Computed values

compound; symmetry; system; observed; theory; result
CdMg5S6; C2/m; -; -; r²SCAN; "G 53 GPa; tensile modulus 130 GPa"
kesterite Ag2ZnGeS4; I-4; -; -; r²SCAN; "G 19 GPa; tensile modulus 51 GPa"
Cd5IrY6; Immm; -; -; r²SCAN; "mass density 7.18 g/cm3; formation energy with respect to competing phases -3 meV per atom; cohesive energy 3.59 eV atom⁻¹; electronic DOS g(EF) 0.62 per eV per atom"
SrIr6B4; P6/mmm; -; -; r²SCAN; formation energy -0.38 eV atom⁻¹
F6H8N2Ti; P-3m1; -; volume = 8.39 Å³/atom (diffraction); HSE06+D3; cell volume per atom 8.3 Å3/atom
P3Sn4; R-3m; -; -; linear response in r²SCAN; EPC constant λ calculated with r2SCAN 0.44
As2Be; I4_122; -; -; r²SCAN+rVV10; cell volume per atom 17.9 Å3/atom
CTeY3 (0 1 0); Cmcm; -; -; r²SCAN; work function 3.62 eV
CuAu-ordered CuInS2; -; -; CuInS2 (chalcopyrite, I-42d): thermal conductivity = 0.037 W/(cm K), or 3.7 W/(m K); Boltzmann equation in r²SCAN; "κL anisotropy (max/min) at 300 K from the r²SCAN phonon BTE 1.17; 300 K lattice thermal conductivity (LTC) in the lowest-κ direction from r2SCAN Boltzmann transport calculations 8.54 W/(m·K); r2SCAN average phonon linewidth-to-frequency ratio at 300 K 1.8 %; isotropic average of the lattice thermal conductivity tensor at 300 K (Boltzmann transport, r2SCAN meta-GGA) 9.52 W/(m·K)"
Ba2TaNb4O9; P4/mmm; -; -; r²SCAN; "energy width of the hyperbolic regime 0.51 eV; CIE 1976 a,b chroma 18; perceptual lightness L* 65; CIE a* -6; color coordinate b* 17; minimum plasma energy over polarizations 0.85 eV"
Al4La4O15SrTi; Pmma; -; -; r²SCAN; formation energy -3.58 eV atom⁻¹
CsCuHfSe3; Cmcm; -; -; HSE; "300 K lattice thermal conductivity (LTC) along a from the Peierls–Boltzmann equation using HSE06 2.03 W/(m·K); HSE06-BTE κl ∥ b at 300 K 0.44 W/(m·K); lattice thermal conductivity along the c axis at 300 K (BTE, HSE06) 1.63 W/(m·K); cutoff MFP giving half of the total lattice thermal conductivity at 300 K by the BTE with the HSE06 hybrid functional 8.7 nm; mean phonon thermal conductivity κph at 300 K for isotopically pure material (Boltzmann transport, HSE06) 1.37 W/(m·K); τ_4ph⁻¹/τ_tot⁻¹ for heat-carrying phonons at T = 300 K (HSE06, Boltzmann equation) 18.1 %"
Hf2CuSi2; P4/mbm; -; -; r²SCAN; magnetic moment per atom 0.00 μ_B/atom
Cu3Ni (2 2 1); Pm-3m; NM calculation; -; r²SCAN; work function 4.64 eV
Sr2CaSn5; Cmcm; -; -; r²SCAN; "G 20 GPa; tensile modulus 52 GPa"
Na2O9Sn4; P-3c1; -; -; r²SCAN+rVV10; cell volume per atom 12.2 Å3/atom
AsCoO6Pt; P312; temperature: 300; -; HSE; "largest principal value of the lattice thermal conductivity tensor at 300 K (HSE06, phonon BTE) 35.51 W/(m·K); mean phonon thermal conductivity κph at 300 K for isotopically pure material (Boltzmann transport, HSE06) 34.80 W/(m·K); τ_4ph⁻¹/τ_tot⁻¹ for heat-carrying phonons at T = 300 K (HSE06, Boltzmann equation) 1.3 %; cutoff MFP giving half of the total lattice thermal conductivity at 300 K by the BTE with the HSE06 hybrid functional 109.6 nm; 300 K lattice thermal conductivity (LTC) along a from the Peierls–Boltzmann equation using HSE06 35.51 W/(m·K); HSE06-BTE κl ∥ b at 300 K 35.51 W/(m·K)"
BiCa2O6Sc; P2_1/c; -; -; strained cells' levels (r²SCAN, without spin-orbit coupling); deformation potential Ξ of the conduction band 3.9 eV
YBiSe3; R3m; -; -; r²SCAN+rVV10; calculated bandgap energy 1.35 eV
Cu2GaY3; P2_1/m; NM calculation; -; r²SCAN; calculated bandgap energy 0.00 eV
S2Tb; P4/nmm; -; -; GGA-PBEsol; PBEsol band gap excluding f states (at the Hubbard-I valence) 0.0 eV
Sc3Te4; R3m; -; -; r²SCAN+rVV10; cell volume per atom 28.7 Å3/atom
NaGaO2; R-3m; -; NaGaO2 (β-NaFeO2 type, Pna21): density = 3.91 g/cm³; r²SCANh; "calculated smallest direct gap 5.18 eV; calculated band-gap energy (incl. SOC) 4.99 eV; mass density 5.12 g/cm3; formation energy with respect to competing phases 17 meV per atom"
Ba2GaTe5Y; Cmc2_1; -; -; r²SCAN; "BTE-calculated LTC along the a axis at 300 K using r2SCAN 2.24 W/(m·K); κL along b at 300 K (r2SCAN, phonon BTE) 0.51 W/(m·K); κL along c at 300 K (r2SCAN-BTE) 0.76 W/(m·K); mean free path above which phonons carry half of the heat at 300 K (Boltzmann transport, r²SCAN) 19.7 nm; average LTC at 300 K excluding isotope scattering, from r2SCAN Boltzmann transport calculations 1.18 W/(m·K); proportion of heat-carrying phonon scattering due to four-phonon interactions in an r2SCAN BTE calculation at 300 K 8.5 %"
CaSc2O4; Pmmn; -; -; Boltzmann equation in the hybrid HSE06; "κC/(κP + κC) at 300 K (phonon BTE, HSE06) 12.44 %; ratio of κL along the most conductive direction to that along the least conductive at 300 K (Boltzmann transport, HSE06) 1.79; lowest directional lattice thermal conductivity at 300 K from the Boltzmann transport equation with HSE06 4.15 W/(m·K); HSE06 average phonon linewidth-to-frequency ratio at 300 K 2.1 %; directionally averaged HSE06 κL at 300 K 6.22 W/(m·K)"
Ag4Si2Sr (1 3 1); Cmmm; -; -; r²SCAN; work function 4.01 eV
As3Cu2Gd2O; P2_1/m; -; -; r²SCAN; calculated bandgap energy 0.00 eV
MoO6PTl; Fddd; -; volume = 14.89 Å³/atom (diffraction); r²SCAN; cell volume per atom 15.0 Å3/atom
OsSn; P2_13; temperature: 300, grain: 50, mass of: Os, mass: 101.1; -; Boltzmann equation in r²SCAN, with Os's mass set to 101.1; "relative coherence contribution to the lattice thermal conductivity at 300 K (BTE, r2SCAN, one element's mass changed) 3.73 %; four-phonon contribution to the total scattering rate of heat-carrying phonons at 300 K with one element's mass modified (BTE, r2SCAN) 4.8 %; κ-weighted median phonon MFP at 300 K with mass substitution on one element (Boltzmann transport, r2SCAN meta-GGA) 17.2 nm; BTE-calculated LTC along the a axis at 300 K using r2SCAN with one element assigned a different mass 4.43 W/(m·K); r2SCAN lattice thermal conductivity κ_lat in the b direction at 300 K from the Boltzmann transport equation with one element's mass altered 4.43 W/(m·K); c-axis lattice thermal conductivity at 300 K from the Boltzmann transport equation in r2SCAN with the atomic mass of one element altered 4.43 W/(m·K)"
AlCu8; I4/mmm; -; -; linear response in r²SCAN; λep 0.19
Ni4Si4Zr3; Immm; -; -; r²SCAN; magnetic moment per atom 0.00 μ_B/atom
LiN3Si2; Cmc2_1; -; -; r²SCAN; magnetic moment per atom 0.00 μ_B/atom